Simulation summary

crystal  space group  case  method  remark  result  experimental value
In2Al2NP3  Amm2  -  MACE-MPA-0+D3(BJ) (machine-learned potential)  -  volume per atom 20 Å³/atom  -
HfTi2Mo  Immm  -  MS0  -  mean density of states in a window of roughly ±0.2 eV centred on EF 1.075 states/eV per atom; Fermi-surface average of vF 3.104 10⁵ m/s  -
Mn2FeNi  Pmm2  at 4 GPa  AM05  -  calculated bandgap 0.0 eV  -
Sc2PdAuAg2  Amm2  -  SevenNet-l3i5 (machine-learned potential)  -  highest Γ-point phonon frequency of the simulation cell 211.5 1/cm; ΔH_mix relative to ScAuAg (I4mm) and ScPdAg (I4mm) 3.254 meV atom⁻¹  -
Mg5CdO6  Amm2  -  r²SCAN  -  volume per atom 12 Å³/atom  -
Mo3Ge2Si4  C222  -  OFR2  doubtful: it includes the strain energy of another functional's geometry  E_f -0.3 eV atom⁻¹  -
Ba2CdCu  R3m  on the lattice of Ba2AgCu  TASK  -  mean density of states in a window of roughly ±0.2 eV centred on EF 0.845 states/eV per atom; Fermi-surface average of vF 3.918 10⁵ m/s  -
MgZnS2  I-42d  -  r2SCAN+D3(BJ)-ATM  -  mean electronic dielectric constant ε∞ 4.507; direction-averaged n(0) 2.123; refractive index difference ne − no 0.015  -
ReSSe  F-43m  -  HSE  -  effective mass of electrons 0.41 m_0  -
InSb2O4Br  P4/mmm  -  M11  -  strong-absorption edge at α = 10 × 10⁴ cm⁻¹ 7.815 eV; optical reflectance for 589 nm light 10.50 %; n(589 nm) 1.958; k at 589 nm 0.000; n(193 nm) 2.266; k at 193 nm 0.000  -
MgGaAlO4  R3m  -  r2SCAN+rVV10  -  E_f -2.8 eV atom⁻¹  -
Sn3SSe2Te3  P3m1  -  DFT-LDA  -  mean density of states in a window of roughly ±0.2 eV centred on EF 0.579 states/eV per atom  -
Sr3Ca3GeO8  C2/m  +3% biaxial strain in the (001) plane  M06-2X  -  calculated lowest direct bandgap 6.033 eV  -
wurtzite magnesium telluride  P63mc  +4.5% shear strain between [11-20] and [1-100]  revPBE0  -  calculated bandgap 4.0 eV  unstrained MgTe (β, wurtzite, P63mc): band gap 3.49 eV (direct)
Li2TaNbSe6  R3  -  HISS+SOC  -  volume per atom 22 Å³/atom  -
iron monoboride  Cmcm  +1.2% biaxial strain in the (001) plane  HSE  doubtful: the cells may be in different spin or electronic states, so their differences needn't come from the stated change  mean density of states in a window of roughly ±0.2 eV centred on EF 0.226 states/eV per atom; spin polarization near the Fermi level -25.20 %; largest local spin magnetic moment μ_spin 3.006 μB; energy relative to the unstrained structure -5.174 meV atom⁻¹; mean in-plane stress σ∥ (positive = tensile) 1.484 GPa  unstrained FeB (Pnma): ordered moment 1.1 μB (for Fe, 4 K, magnetisation)
MoSiC2  P3m1  -  MS1  -  mean density of states in a window of roughly ±0.2 eV centred on EF 0.414 states/eV per atom  -
Ir3CuAl4  P4/mmm  -  r²SCAN  -  mean density of states in a window of roughly ±0.2 eV centred on EF 0.206 states/eV per atom  -
In3AlAs2Sb2  P3m1  -  GGA-PBEsol  -  E_f -0.1 eV atom⁻¹  -
Sr2IrPtGe6  Amm2  -  r²SCAN  -  calculated density 8.122 g/cm³; ⟨dNN⟩ 2.623 Å; lattice constant a 6.343 Å; b-axis length 6.332 Å; lattice constant c 10.16 Å; average distance d_avg from Ir to the 5 nearest atoms 2.453 Å  -
AuGaS2  I-42d  -  HSE  -  calculated bandgap 1.0 eV  -
Ag4C2S3O3  Pm  -  GGA-PBEsol  -  mean electronic dielectric constant ε∞ 5.476; direction-averaged n(0) 2.340  -
MoWGe4  Cmmm  -  DFT-LDA  -  mean density of states in a window of roughly ±0.4 eV centred on EF 0.262 states/eV per atom  -
NaAuS  Cmcm  -  r²SCAN  -  volume per atom 23 Å³/atom  -
gadolinium orthogallate  C2/m  -  HISS  -  effective mass of electrons 0.40 m_0  -
IrPdCuAl  F-43m  -  WC  -  mean density of states in a window of roughly ±0.2 eV centred on EF 0.378 states/eV per atom; Fermi-surface average of vF 5.399 10⁵ m/s  -
Ta2Nb3Mn  R-3m  -  HSE  -  compression modulus 206 GPa  -
SrCu2Al3  P6/mmm  -  HSE  doubtful: it includes the strain energy of another functional's geometry  E_f -0.3 eV atom⁻¹  -
La2In3AgS8  Imm2  -  r²SCAN  -  effective mass of electrons 0.17 m_0  -
NiPdCu8In2  Immm  -  SG4  -  volume per atom 13 Å³/atom  -
CaHfNi2  P4/mmm  -  GGA-PBEsol  -  resistivity ρ at 300 K 13 uOhm cm  -
WCu5  C2/m  -  GGA-PBEsol  -  E_f 0.3 eV atom⁻¹  -